Simulation summary

crystal; space group; case; method; remark; result; experimental value
CuFeO3; C2/m; -; r2SCAN+U; -; cell volume per atom 11 Å3/atom; -
Gd2Ge2O7; P1; -; Meep, on r2SCAN with the gap of HSE06; -; "extinction ratio of the wire grid at 193 nm 7.1 dB; wire grid polarizer transmission (193 nm) 63 %"; -
NaP5; Pnma; -; HSE06; -; calculated Eg^dir 2.07 eV; -
La3GaO6; Cmc21; -; derived from AMSET without the carriers' screening of phonons (r2SCAN's bands fitted to HSE06's, with spin-orbit coupling), and from the phonons' Boltzmann equation (r2SCAN); -; peak n-type ZT at 900 K with the lattice thermal conductivity scaled from 300 K 0.0733; -
CsLaZnTe3; Cmcm; -; r2SCAN, of the electrons alone, at long wavelengths; -; "birefringence 0.381; refractive index n 2.416"; -
Cd2SbTe; P-6m2; -; r2SCAN+rVV10; -; cell volume per atom 27 Å3/atom; -
PrThCo4; R3m; -; r²SCAN; -; "density ρ 10.23 g/cm³; energy above the convex hull of competing phases 106 meV per atom; density of states at the Fermi level 0.54 per eV per atom"; -
BaV3O8; P21/m; temperature: 300, grain: 50; PBEsol; -; "proportion of heat-carrying phonon scattering caused by 4-phonon interactions at room temperature (Peierls-Boltzmann equation, DFT-PBEsol) 23.9 %; phonon mean free path at 50% cumulative lattice thermal conductivity at room temperature (BTE, PBEsol) 1.0 nm"; -
ThMn2Co3; P6/mmm; -; OFR2; -; "largest atomic magnetic moment 2.62 μB; spontaneous magnetization 1.09 T; magnitude of the spin polarization at the Fermi level 3 %; FM stabilisation energy against the most favourable competing order 44 meV per magnetic atom"; -
BaZn2Si2O7; Cmcm; -; r²SCAN; -; largest principal value of the r2SCAN BTE lattice thermal conductivity tensor at room temperature 3.39 W/mK; -
Ba2PrInTe5; Cmc21; start: r²SCAN; GW (G₀W₀@r2SCAN); 4f levels left out; calculated energy band gap 1.7 eV; -
Li2Ca3N6; P63/mcm; -; r2SCAN, from the Fermi surface; -; average unscreened plasma frequency 2.67 eV; -
Sr2Mg(BO3)2; C2/m; -; HSE06+D3; -; cell volume per atom 11 Å3/atom; volume = 11.35 Å³/atom (113 K, diffraction)
ZrPt8; I4/mmm; -; r²SCAN; -; cell volume per atom 16 Å3/atom; -
Ra5Nb2O10; Cmc21; (010) slab; r²SCAN; -; specific surface energy 0.7 J/m2; -
Pd3Al2; I4/mmm; (105) slab; r²SCAN; -; electron work function 4.8 eV; -
SrV3O7; Pmmn; -; r2SCAN+U; without LO-TO splitting; ω_max(Γ) 1018 cm⁻¹; -
Ge2Se; Cmcm; -; r2SCAN+D4; -; "G-modulus 24 GPa; Young's modulus 58 GPa"; -
Lu5Pb3; P63/mcm; -; r²SCAN; -; cell volume per atom 27 Å3/atom; -
Hf2Cr2C3; C2/m; (101) surface; r²SCAN; -; specific surface energy 2.1 J/m2; -
Fe4Ti2O9; P1; -; r2SCAN+U; -; "density ρ 4.90 g/cm³; energy above the convex hull of competing phases 7 meV per atom"; -
sulvanite-type Cu3VTe4; -; -; r²SCAN; -; formation energy from the elements -0.3 eV/atom; -
monoclinic GeAs; -; -; HSE06; -; "calculated Eg^dir 0.95 eV; calculated band gap including spin-orbit coupling 0.94 eV"; band gap = 0.8 eV (monoclinic layered, single crystal, 77 K, scanning tunnelling spectroscopy)
Mg2ZnN2; I4/mmm; temperature: 300; Boltzmann equation in PET-MAD, on a structure that the potential relaxed and DFT didn't; -; "mean LTC at room temperature (phonon Boltzmann equation, machine-learned force field) 40.62 W/mK; MLIP-BTE lattice thermal conductivity κL in the best-conducting direction at room temperature 46.06 W/mK; min. principal κL (300 K, BTE, MLIP) 37.90 W/mK; κph anisotropy ratio (max/min, 300 K, MLFF + BTE) 1.22; isotropic average of κl at room temperature in the absence of isotopic disorder (MLFF-based Boltzmann transport calculation) 46.81 W/mK; mean relative phonon linewidth at room temperature (BTE, machine-learning potential) 0.78 %"; -
K3Ca2BiO6; C2/m; -; Boltzmann equation in r2SCAN; -; "fractional contribution of intermode tunnelling to κph at room temperature from the phonon Boltzmann equation in r2SCAN 4.77 %; ratio of κL in the most conductive direction to that in the least conductive at room temperature (Boltzmann transport, r²SCAN) 1.29; minimum over directions of the r2SCAN lattice thermal conductivity (LTC) at room temperature 3.96 W/mK; mean fractional phonon linewidth at room temperature from r²SCAN Boltzmann transport calculations 2.00 %; orientation-averaged phonon thermal conductivity at room temperature from r²SCAN Boltzmann transport calculations 4.51 W/mK"; -
Nb2CS MAX phase; P63/mmc; -; r2SCAN, for the best-conducting or the mean polarisation; above a zero of ε1 at 2.81 eV that is too damped to count; ħω_p of the lowest plasmon (most conductive polarisation or polarisation average) 22.68 eV; -
Gd3ScO6; Cmc21; -; HSE06, on the structure from r2SCAN+rVV10, of the electrons alone, at long wavelengths; -; "birefringence 0.046; refractive index n 1.994"; -
ZrOTe; P4/nmm; -; HSE06+D3; -; "calculated Eg^dir 1.32 eV; calculated band gap including spin-orbit coupling 0.89 eV; density ρ 7.05 g/cm³; energy above the convex hull of competing phases 4 meV per atom"; -
LiLa2Sn6; Cmmm; -; r²SCAN; -; calculated energy band gap 0.0 eV; -
RbNa7Co2O6; C2/m; -; r2SCAN+U; -; B0 51 GPa; -
CaZrGeO5; P-1; -; r²SCAN; -; "density ρ 4.43 g/cm³; energy above the convex hull of competing phases 10 meV per atom; crystal binding energy relative to isolated atoms 6.21 eV/atom"; -
MgCr2O4; Fd-3m; temperature: 300; Boltzmann equation in PET-OMat, on a structure that the potential relaxed and DFT didn't; -; "κC/(κP + κC) at room temperature (phonon BTE, ML potential) 1.00 %; relative weight of the four-phonon channel in the scattering of phonons that carry heat, from MLIP-based Boltzmann transport at room temperature 2.0 %; MLIP-BTE mean free path Λ50 at 50% thermal conductivity accumulation at room temperature 172.6 nm; BTE-calculated a-axis lattice thermal conductivity κL at room temperature using a machine learning potential (MLP) 51.43 W/mK; BTE-calculated LTC along the b axis at room temperature using a machine-learning force field (MLFF) 51.43 W/mK; κL along c at room temperature (MLIP-BTE) 51.43 W/mK"; -